Sn2ZrSiO8 in Cmm2 / DD-PBE0 / computed lowest direct bandgap 4.265 eV
GaAgSSe in I2_12_12_1 / mTASK / computed lowest direct bandgap 2.078 eV; vs experiment: GaAgSSe (alloy, I-42d): band gap 2.33 eV (nanostructure, UV-vis absorption edge extrapolation)
Ag5BiF8 (silver bismuth fluoride) in C2/m / HSE12s+SOC / computed lowest direct bandgap 3.686 eV
RbGeAs in P3m1, constrained to the KGeAs lattice / r2SCAN+D3(BJ) / computed lowest direct bandgap 0.445 eV
ordered InP0.5Sb0.5 in P3m1 / HISS / computed lowest direct bandgap 0.244 eV
ScAlPAs in R3m / AM05 / computed lowest direct bandgap 1.501 eV
Cs2PoBrCl5 in I4mm / rev-vdW-DF2 / computed lowest direct bandgap 3.280 eV
KTlH2Br4 in I422 / B3LYP / computed lowest direct bandgap 4.909 eV / Voigt–Reuss–Hill shear modulus 4.52 GPa / VRH-averaged elastic modulus E 11.93 GPa / elastic stiffness constant C11 19.39 GPa / elastic stiffness constant C12 13.11 GPa / elastic stiffness constant C13 5.59 GPa
Sc4HgAs4Se in R3m, +1.5% uniaxial strain parallel to [11-20] / HSE / computed lowest direct bandgap 2.161 eV / energy difference ΔE with respect to the unstrained lattice 0.545 meV atom⁻¹ / σ (uniaxial, tension positive) 0.398 GPa
InSnS3 (indium tin sulfide) in P-31m / DD-RSH-CAM / computed lowest direct bandgap 2.073 eV
AgGaSe2 in P-4m2, on the lattice of AgAlSe2 / B1WC / computed lowest direct bandgap 0.874 eV; vs experiment: unstrained AgGaSe2 (I-42d): band gap 1.8 eV
InAl2P2As in P3m1, +1.5% biaxial strain in the (10-10) plane / B1WC / computed lowest direct bandgap 1.688 eV
LiCa2BiO (lithium calcium bismuth oxide) in P4/mmm / LDA / computed lowest direct bandgap 0.271 eV
chalcopyrite copper aluminum sulfide / HSE / computed lowest direct bandgap 3.146 eV; vs experiment: band gap 3.49 eV (300 K, optical)
ordered LiIn0.5Ga0.5O2 in I-4, pressure: 12 GPa / GGA-PBEsol / computed lowest direct bandgap 2.391 eV
ordered Ga1.5Al0.5NP in Cmm2 / HSE / computed lowest direct bandgap 0.466 eV
SrZn2P2 (strontium zinc phosphide) in P-3m1 / GGA-PBEsol / computed lowest direct bandgap 0.889 eV; vs experiment: smallest direct gap 1.89 eV (powder, diffuse reflectance)
silver aluminum disulfide (AgAlS2) in P3m1 / GGA-PBEsol / computed lowest direct bandgap 1.887 eV; vs experiment: AgAlS2 (chalcopyrite, I-42d): band gap 3.13 eV
ordered Mg0.75Hg0.25S in P-43m, under biaxial strain of +3% in the (110) plane / HSE / computed lowest direct bandgap 2.666 eV
SrSnSe2 (strontium tin selenide) in R-3m / BEEF-vdW / computed lowest direct bandgap 1.208 eV
B3As2Sb in I-4m2, -2% biaxial strain in the (001) plane / GW (G0W0 from PBEsol) / computed lowest direct bandgap 1.514 eV
Y2C3N6 in C2/m / HSE / computed lowest direct bandgap 3.798 eV
Ga2AlPAs2 in P3m1 / HSE / computed lowest direct bandgap 1.990 eV
ordered Sc0.75In0.25N in Pm-3m, pressure: 6 GPa / HSE / computed lowest direct bandgap 1.770 eV